Ta2V in I4/mmm; HSE12; calculated electronic band gap 0.0 eV
SrTiH4 in R-3m; PBEsol+DMFT; largest screened d-shell local moment in the paramagnetic phase 0.551 μ_B; max. instantaneous d moment 1.767 μ_B; m*/m_band 1.620
Ba2GeS3 in C2/c; DFT (r2SCAN); average volume per atom 30 A^3/atom
Au3Mg in I4/mmm; DFT (PBEsol); average volume per atom 17 A^3/atom; vs measured: Au3Mg (Cmcm): volume = 16.92 Å³/atom (diffraction)
SrPtGe in P213; rMGGAC; reflectance R at λ = 589 nm 49.38 %; real part of the complex refractive index at 589 nm 3.014; extinction coefficient at 589 nm 2.776; real part of the complex refractive index at 193 nm 1.431; extinction coefficient at 193 nm 1.395
rock-salt YN in Fm-3m; revTPSS; average volume per atom 15 A^3/atom; vs measured: volume = 14.50 Å³/atom (diffraction)
CoPd2Zn in P4mm; MVS; total magnetic moment per atom 0.5 μB/atom
ScAgSe2 in P-3m1; hybrid DFT (HSE06); calculated electronic band gap 1.6 eV
NiCoSe3 in Cmc21; PET-OMat-S (machine-learned potential); Hill-averaged shear modulus GH 37.59 GPa; Hill Young's modulus EH 98.19 GPa; Poisson's ratio (Voigt–Reuss–Hill average) 0.306; aggregate compressional wave velocity VP 4.400 km/s; vt (polycrystal) 2.326 km/s; Debye temperature (elastic) 301.4 K
CsRbLi2SnO4 in P-1; DFT (r2SCAN); enthalpy of formation -1.9 eV atom⁻¹
chalcopyrite CdGeAs2 in I-42d; PET-OMat-S (machine-learned potential); average volume per atom 26 A^3/atom
V2MoSi2 in P4/mbm; hybrid DFT (HSE06); N(E) within ~0.2 eV of EF 0.488 states/eV per atom